Simulation summary

orthorhombic In4Te3 (Pnnm, orthorhombic) | revTPSS | formation energy -0.24 eV/atom; vs measured: formation enthalpy -235.5 kJ/mol (powder, 298.15 K, bomb calorimetry of the reaction with Te to InTe)
zincblende SeZn | optB86b-vdW | mean atomic volume 23.0 Å3/atom; vs measured: volume 22.55 Å³/atom (diffraction)
orthorhombic CsGdHgSe3 (Cmcm, orthorhombic) | vdW-DF-cx (remark: in its own antiferromagnetic order) | magnetic moment 0.00 Bohr magnetons per atom
tetragonal FeTe | BLYP (remark: it relaxed far from the starting structure) | theoretical band gap 0.00 eV
spinel CdIn2O4 (Fd-3m) | revPBE+D3 | formation energy -1.43 eV/atom
beta-tungsten oxide (O29W10) | PBE+D3 (remark: D3 may have made this false) | magnetic moment 0.00 Bohr magnetons per atom
hexagonal AlC2Ti3 (P63/mmc, hexagonal) | HSEsol (remark: the same as without the splitting, since it is a metal in HSEsol) | highest Γ-point phonon frequency including LO-TO splitting 706 cm^-1
rhombohedral CsIO3 (R3m, rhombohedral), r2SCAN-optimized structure | HLE17 | theoretical minimum vertical gap between the valence and conduction bands 3.68 eV; vs measured: band gap 4.2 eV (powder)
geikielite (MgTiO3) (R-3) | revPBE+D3 | lattice parameter a 5.060 Å | length of lattice vector c 13.854 Å; vs measured: a = 5.054, c = 13.905 Å (geikielite, powder, 298 K, after cooling from 890 C, X-ray diffraction)
ilmenite FeTiO3 (R-3) | vdW-DF3-opt2 | mean atomic volume 10.2 Å3/atom; vs measured: volume 10.53 Å³/atom (diffraction)
FeB-type SiTi (Pnma, orthorhombic) | PBE | lattice parameter a 6.534 Å | lattice constant b 3.648 Å | length of lattice vector c 5.008 Å; vs measured: a = 6.55, b = 3.64, c = 4.99 Å (published cell of synthetic SiTi, on the paper's own axes)
neighborite (F3MgNa) | optB88-vdW | formation energy -3.48 eV/atom; vs measured: formation enthalpy -1716 kJ/mol (298 K)
monazite-type O4PSm | HSE06+D3 | static relative permittivity 10.6; vs measured: static permittivity 11.1 (ceramic, microwave frequency)
B3 AlP | r2SCAN0 | bulk modulus B 95 GPa; vs measured: bulk modulus 95 GPa
trigonal Cd2EuP2 (P-3m1, trigonal) | PBE | mean atomic volume 23.3 Å3/atom
defect stannite HgIn2Te4 | r2SCANh | formation energy -0.45 eV/atom
monoclinic AsK3Se11Ta2 (Cc, monoclinic) | PBEsol | theoretical band gap 1.09 eV
β-AgI (P63mc) | SCAN | C33 39.1 GPa | C44 3.9 GPa | C66 4.3 GPa; vs measured: C33 35.4 GPa (β, single crystal, 298 K, constant electric field), C44 3.7 GPa (wurtzite, 298 K), C66 3.99 GPa (wurtzite, 298 K)
M'-O4TaY (P2/c, monoclinic), r2SCAN-optimized structure | G0W0 from r2SCAN, plus r2SCAN's shift by spin-orbit coupling | theoretical band gap 6.28 eV; vs measured: optical gap 5.1 eV (at an unstated temperature, from absorption and luminescence, on a powder)
Cs2W3O9(TeO3) (P63) | BLYP | lattice parameter a 7.477 Å | length of lattice vector c 13.293 Å; vs measured: a = 7.328, c = 12.408 Å (296 K, diffraction)
Co3O4 (Fd-3m) | BLYP | Co spin magnetic moment m_s 2.17 Bohr magnetons; vs measured: ordered moment 3.26 μB (spinel, powder, for Co, 4.2 K, neutron diffraction)
1T-S2Zr (P-3m1, trigonal) | vdW-DF2 | lattice parameter a 3.778 Å | length of lattice vector c 6.051 Å; vs measured: a = 3.687, c = 5.862 Å (hexagonal)
CoP3 skutterudite | r2SCAN | theoretical band gap 0.00 eV; vs measured: band gap 0.43 eV (skutterudite, 298 K)
A15 V3Si (Pm-3n) | BEEF-vdW | magnetic moment 0.00 Bohr magnetons per atom
monoclinic CrO4Sr (P21/c, monoclinic) | HSEsol | mean atomic volume 13.9 Å3/atom; vs measured: volume 14.26 Å³/atom (diffraction)
vacancy-ordered double perovskite Br6Cs2Sn | B3LYP | mean atomic volume 41.7 Å3/atom
defect chalcopyrite HgIn2Se4 | PBE | theoretical band gap 0.63 eV; vs measured: band gap 1.58 eV (experimental column of Table 2)
orthorhombic Ba2SiO4 (Pnma), on the r2SCAN structure | HSE06 with spin-orbit coupling | theoretical minimum vertical gap between the valence and conduction bands 6.42 eV
orthorhombic Ca2CuO3 (Immm, orthorhombic) | SCAN | bulk modulus B 127 GPa
NiSO4·H2O (C2/c) | revPBE | theoretical band gap 1.61 eV
half-Heusler PtSbY | HSE06+D3 | formation energy -1.45 eV/atom
cotunnite-type Cl2Sn, geometry from r2SCAN plus rVV10 nonlocal correlation | PBE0 | theoretical band gap 4.60 eV; vs measured: band gap 3.9 eV (300 K, diffuse reflectance)